Computed values

According to DFT (LDA), CdGeSTe (R3m, #160) (remark: doubtful: it includes the strain energy of another functional's geometry) has a formation energy per atom of -0.31 eV/atom. According to DFT-PBEsol, Ni2P (Pnma, #62) has a formation energy per atom of -0.55 eV/atom. As measured, Ni2P (P-62m) has a formation enthalpy of -44 kcal/mol (298 K). At the LAK level, IrRu3 (Cmmm, #65) (at a pressure of 4 GPa) shows a magnetization M of 0.89 μ_B/atom. At the PBE+D3(BJ) level, B2C2HgLi (P-3m1, #164) shows a D(E) averaged from about 0.2 eV below to about 0.2 eV above EF of 0.234 states/eV per atom. According to DFT-r2SCAN, Ba2O4Sn (Pnma, #62) has a V/N of 19.0 Å³/atom. Measurements on Ba2O4Sn (I4/mmm) find a volume of 16.17 Å³/atom (diffraction). At the DFT-PBE level, ordered LiTa0.5Nb0.5O3 (R-3, #148) shows a direction-averaged hole mass mh (harmonic mean) of 1.876 m0. According to DFT-PBE, wurtzite CSn (biaxially strained by +0.75% in the (0001) plane) has a CBM effective mass of 0.08 m0. According to DFT-r2SCAN, MgTe3Zn2 (P3m1, #156) has a V/N of 30.2 Å³/atom. At the DFT-r2SCAN level, O6Pb2TiV (Pmm2, #25) shows a DOS at EF of 0.300 states/eV per atom. According to PBE+D3(BJ), Ca3P4 (Fdd2) (remark: doubtful: it includes the strain energy of another functional's geometry) has a formation energy per atom of -1.03 eV/atom. At the MACE-MPA-0 (machine-learned potential) level, Ir4TaTi (F-43m, #216) (remark: without LO-TO splitting) shows a top zone-centre optical mode of 293 cm⁻¹. At the DFT-PBEsol level, AsIn2N (P3m1, #156) (biaxially strained by -0.5% in the (10-10) plane) shows a V/N of 21.2 Å³/atom.